[HSE06] hexagonal LaCl3 (P63/m): calculated smallest direct gap = 5.683 eV [experimental value: optical gap = 6.53 eV (10 K, luminescence excitation spectrum)]
[PBE+D3(BJ)] ordered ZnS0.75Te0.25 (Cm), at 8 GPa: calculated smallest direct gap = 1.059 eV
[PW91] MgBa2Br6 (P-3m1): calculated smallest direct gap = 3.314 eV
[HSE06@PBE] AuCs5Sb2 (R-3m): calculated smallest direct gap = 1.740 eV
[PBEsol+D3(BJ)] AlSb (F-43m): calculated smallest direct gap = 1.683 eV [experimental value: smallest direct gap = 2.22 eV (300 K, optical)]
[HSE06@PBE] anti-PbCl2-type cesium selenide: calculated smallest direct gap = 2.665 eV
[PBEsol] CdYRbN2 (P-4m2) (remark: doubtful: the gap is so narrow that the bands may be crossed or inverted): calculated smallest direct gap = 1.177 eV
[PBE] GeSc2Se2Te2 (Imm2): calculated smallest direct gap = 0.521 eV
[HSE06@PBE] LaH2F (P6/mmm), +0.8% uniaxial strain along [11-20]: calculated smallest direct gap = 3.245 eV
[HSE06@PBE] ordered Na0.5Li0.5AlO2 (Pc), -1% biaxial strain in the (100) plane: calculated smallest direct gap = 6.121 eV
[GW (G₀W₀@PBE)] GaSBr (Pmmn), -3.6% uniaxial strain along [010], other dimensions held: calculated smallest direct gap = 2.200 eV
[GW (G₀W₀@PBE)] Na3SbS4 (sodium thioantimonate) (I-43m), -2% uniaxial strain along [111]: calculated smallest direct gap = 3.394 eV
[RPBE] WTiLi2O6 (R3), +2.4% uniaxial strain along [0001]: calculated smallest direct gap = 2.997 eV
[PBEsol] ZnCdSeTe (Pmm2), +2% uniaxial strain along [010]: calculated smallest direct gap = 0.509 eV
[HSE06@PBE] W4SeTe7 (P3m1), -1% uniaxial strain along [1-100]: calculated smallest direct gap = 1.099 eV
[HSE06] InAl5N6 (P31m), -3% biaxial strain in the (0001) plane: calculated smallest direct gap = 4.298 eV
[r2SCAN] 4H-silicon carbide, -2.4% biaxial strain in the (0001) plane: calculated smallest direct gap = 3.715 eV [experimental value: unstrained SiC (3C, F-43m): smallest direct gap = 6.0 eV (298 K)]
[HSE06@PBE] ordered Ba0.5Sr0.5O (P4/mmm), at 6 GPa: calculated smallest direct gap = 3.482 eV
[GW (G₀W₀@PBE)] Ge3Si (P-6m2) (remark: doubtful: the step to a band edge, which was taken from another method's bands, may not hold here): calculated smallest direct gap = 0.831 eV
[B3LYP] Ge2Sc2Te5 (P-3m1), +0.75% uniaxial strain along [0001]: calculated smallest direct gap = 1.575 eV
[PBEsol] HfO2 (P42/nmc): calculated smallest direct gap = 4.578 eV [experimental value: HfO2 (phase not stated): smallest direct gap = 5.9 eV]
[HSE06@PBE] monoclinic sodium carbonate, +2.4% biaxial strain in the (100) plane: calculated smallest direct gap = 5.559 eV
[HSE06@PBE] Sn2BiAuO6 (Pmm2): calculated smallest direct gap = 1.518 eV
[r²SCAN+rVV10] ordered In0.25Ga0.25Al0.5As0.25Sb0.75 (Pm): calculated smallest direct gap = 0.396 eV
[r2SCAN] HfAl2PbO6 (P4/mmm): calculated smallest direct gap = 3.500 eV
[B3LYP] ordered Zn0.75Hg0.25S0.25Te0.75 (Pmm2): calculated smallest direct gap = 1.742 eV
[HSE06@PBE] ordered Cd0.5Zn0.5S (P3m1), +2% biaxial strain in the (10-10) plane: calculated smallest direct gap = 2.128 eV
[PBEsol] SiSe2 (silicon diselenide) (P3121), -1% biaxial strain in the (0001) plane: calculated smallest direct gap = 1.482 eV
[PBE+D4] ordered Cd0.5Mg0.5S0.5Se0.5 (P3m1), +1% uniaxial strain along [1-100]: calculated smallest direct gap = 1.175 eV
[HSE06@PBE] BiHfBaNaO6 (F-43m): calculated smallest direct gap = 2.836 eV
[PBE+D3(BJ)] ordered InSe0.25S0.75 (Pm): calculated smallest direct gap = 1.383 eV
[HSE06@PBE] InGa2AlP4 (Amm2), -3% biaxial strain in the (100) plane: calculated smallest direct gap = 1.662 eV